Simulation summary

Formula	Space group	System	Method	Remark	Result	measured
NbIr2Co	P4/mmm	-	DFT (LDA)	doubtful: it includes the strain energy of another functional's geometry	E_f -0.5 eV/atom	-
Ni7Al	Fm-3m	-	PBEsol+DMFT	-	largest lasting magnetic moment of any d shell in the paramagnetic regime 0.225 μ_B; highest instantaneous on-site magnetic moment of the d electrons 1.036 μ_B; QP mass enhancement 1.980	-
dimanganese nitride (Mn₂N)	Pnnm, No. 58	(001) biaxial strain, ε = -1%	DFT-PBEsol	-	density of states within about 0.2 eV of the Fermi energy 0.813 states/eV per atom; spin polarisation in the vicinity of the Fermi level 6.26 %; max. atomic spin moment ms 1.572 μ_B; E_strain 2.383 meV atom⁻¹; average of the two in-plane principal stresses (tension taken as positive) -3.931 GPa	unstrained Mn2N (orthorhombic, Pbcn): ordered moment 1.6 μB (for Mn, 120 K)
Co3Cu	P-6m2	-	WC	-	total magnetic moment per atom 1.2 μB per atom	-
Ge3 Hg4 Si1	R3m, No. 160	constrained to the Sn₄SiGe₃ lattice	WC	-	density of states within about 0.2 eV of the Fermi energy 0.318 states/eV per atom	-
Mg2 N4 Si1 Sn1	I4̄2m, No. 121	pressure: 1.5 GPa	optB88-vdW	-	calculated band-gap energy 1.5 eV	-
Zr4CoGa3	Pmm2	-	PET-OMat-S (machine-learned potential)	-	minimum optical phonon frequency ω_min at the Γ point (imaginary modes negative) 67.34 1/cm	-
Co2 Fe1 Si1	Pm3̄m, No. 221	-	DFT-PBEsol	-	density of states within about 0.4 eV of the Fermi energy 0.833 states/eV per atom; spin polarisation in the vicinity of the Fermi level -53.66 %; max. atomic spin moment ms 2.715 μ_B; energy relative to the Fm3̄m ordering 43.32 meV atom⁻¹	Co2 Fe1 Si1 (L2_1 full Heusler, Fm-3m): ordered moment 2.6 μB (for Fe, 300 K, XMCD at L2)
Ge1 Mn2 W1	P4/mmm, No. 123	(001) biaxial strain, ε = +1.5%	SCAN	-	reflectance R at λ = 589 nm 63.37 %; refractive index at 589 nm 4.918; absorption index k at 589 nm 4.322; refractive index at 193 nm 1.641; absorption index k at 193 nm 3.097	-
Al1 Li1 Pd1 Zr1	P4̄3m, No. 215	-	DFT-r2SCAN	-	ρ 5.970 g/cm^3; average nearest-neighbor distance 2.742 Å; cell parameter a 6.363 Å	-
O2 Rb5 Rh1 Se1	P4/mmm, No. 123	-	DFT-r2SCAN	-	cell parameter a 5.604 Å; cell parameter along the c axis 9.279 Å; ρ 3.654 g/cm^3; average nearest-neighbor distance 2.600 Å	-
Br6 Cs1 Ge1 Sb1	P312, No. 149	-	TASK	-	electron band mass 1.14 mₑ	-
InP	P63/mmc	-	SCAN+rVV10	-	density of states within about 0.2 eV of the Fermi energy 0.314 states/eV per atom; Fermi-surface average of vF 6.482 10⁵ m/s	-
Fe4 Ni3	I4/mmm, No. 139	-	DFT-r2SCAN	-	density of states within about 0.2 eV of the Fermi energy 0.754 states/eV per atom; max. atomic spin moment ms 2.868 μ_B	-
N4 Ti5	I4/m, No. 87	-	DFT-PBEsol	-	density of states within about 0.2 eV of the Fermi energy 0.541 states/eV per atom	-
As1 Eu1 Ru1	P4/nmm, No. 129	-	r²SCAN+D3(BJ)	-	minimum optical phonon frequency ω_min at the Γ point (imaginary modes negative) 93.07 1/cm	-
Al1 Ga1 In1 P3	P3m1, No. 156	-	GFN1-xTB (tight binding)	-	minimum optical phonon frequency ω_min at the Γ point (imaginary modes negative) 50.10 1/cm	-
Fe3PbTe2	P63/mmc	-	HSE03	-	max. atomic spin moment ms 3.272 μ_B	-
Ni3Cu7	C2/m	+2% biaxial strain in the (010) plane	DFT-PBEsol	-	calculated band-gap energy 0.0 eV	-
Pd8Mn	I4/mmm	-	DFT-HSE06	-	calculated band-gap energy 0.0 eV	-
Cs3 F1 H2	Immm, No. 71	-	GW (G0W0@PBEsol)	-	absorption edge at α = 10 μm⁻¹ 5.343 eV; reflectance R at λ = 589 nm 5.317 %; refractive index at 589 nm 1.599; absorption index k at 589 nm 0.000; refractive index at 193 nm 1.667; absorption index k at 193 nm 0.457	-
Al1 Hf1 Mg1 O6 Sc1	R3, No. 146	-	r²SCAN+rVV10	-	electron band mass 1.93 mₑ	-
Ba1 Co1 O6 Ta1	P312, No. 149	-	PBEsol+SOC	-	calculated band-gap energy 0.0 eV	-
Al1 Mg2 Na1 Se4	I4̄2m, No. 121	-	MACE-MPA-0+D3(BJ) (machine-learned potential)	doubtful: it relaxed to a cell whose proportions differ from the given one's by over 8%	minimum optical phonon frequency ω_min at the Γ point (imaginary modes negative) 67.43 1/cm	-
Ni5 Rh3	I4̄m2, No. 119	-	DFT-PBEsol	-	E_f 0.0 eV/atom	-
C1 Cl1 N1	I4mm, No. 107	pressure: 1.5 GPa	HSE06+D3	-	volume change -15.87 %	-
F6 Mg1 Mn1 Rb2	Fm3̄m, No. 225	AFM, alternating (001) planes	DFT-HSE06	-	total magnetic moment per atom 0.0 μB per atom	-
Hf1 Ir4 Ti1 Zn2	I4̄m2, No. 119	-	rev-vdW-DF2	doubtful: it includes the strain energy of another functional's geometry	total energy minus that of the P4/mmm configuration in which 100% of pairs are unlike 74.81 meV atom⁻¹	-
As2 Ba3 O1 Zn1	P4/mmm, No. 123	pressure: 2 GPa	DFT (LDA)	-	volume 30 A^3/atom	-
TaMoCr2C2	Pm	-	DFT-HSE06	-	density of states within about 0.2 eV of the Fermi energy 0.507 states/eV per atom; VRH shear modulus G 148.7 GPa; modulus of elasticity (Hill average) 382.8 GPa; ν_VRH 0.287; vL (polycrystal) 7.063 km/s; polycrystalline transverse sound velocity 3.861 km/s	-
Ag2 As1 In1 Se4	I4̄, No. 82	-	DFT-HSE06	-	ρ 5.303 g/cm^3; average nearest-neighbor distance 2.616 Å; cell parameter a 6.161 Å; cell parameter along the c axis 11.90 Å; average nearest-neighbor distance at the 4-coordinate Se site 2.638 Å	-
TaSe2	Fmm2	+2% biaxial strain in the (010) plane	r²SCAN+D3(BJ)	-	density of states within about 0.2 eV of the Fermi energy 0.809 states/eV per atom; Fermi-surface average of vF 2.596 10⁵ m/s; E_strain 12.00 meV atom⁻¹; average of the two in-plane principal stresses (tension taken as positive) 4.137 GPa	-